DFT results

Task: estimate the PET-MAD-S 1.6 (machine-learned potential) result for tetragonal Ca₅AuZn₄ (P4/mmm).
Answer: mean atomic volume 24.2 A^3/atom

Q: What does vdW-DF-C09 give for ilmenite-type CaSnO₃?
A: The mean atomic volume is 13.6 A^3/atom.
In the lab, CaSnO3 (R-3) shows a volume of 13.29 Å³/atom (diffraction).

Task: estimate the GGA-PBEsol result for cubic Hf₃Ag (Pm-3n).
Answer: mean atomic volume 19.9 A^3/atom

Q: What does MACE-MPA-0 (machine-learned potential) give for orthorhombic La₃Ni₂Si₃ (Cmcm)?
A: The mean atomic volume is 22.0 A^3/atom.

Task: estimate the HSE12+SOC result for orthorhombic Pt₃ZnSb₂ (Cmcm).
Answer: mean atomic volume 19.1 A^3/atom

Task: estimate the HSE06 result for monoclinic TaNbNiSi₂ (Cm).
Answer: mean atomic volume 14.0 A^3/atom

Q: What does PET-MAD-S 1.6 (machine-learned potential) give for tetragonal Ti₄WRh₃ (P4/mmm)?
A: The mean atomic volume is 15.1 A^3/atom.

Q: What does GGA-PBEsol give for orthorhombic Bi₂SnO₅ (Cmc2₁)?
A: The mean atomic volume is 15.5 A^3/atom.